When PtGe (platinum monogermanide) (P4/nmm) is calculated with HSE06 (remark: doubtful: it includes the strain energy of another functional's geometry), the formation energy is -0.51 eV per atom. As measured, PtGe (Pnma) has a formation enthalpy of -91 kJ/mol (by direct synthesis calorimetry).
When Sn₂Ta₃SbO₁₂ (P1) is calculated with MACE-MPA-0 (machine-learned potential), the bulk modulus is 98 GPa.
We ran TASK on Sc₄SnO₈ (C2/m) (lattice fixed to that of Sc₄GeO₈) and found that its calculated smallest direct gap is 5.448 eV.
When YAlV₂O₈ (I4̄) is calculated with PBEsol, the volume is 10.4 Å³ per atom.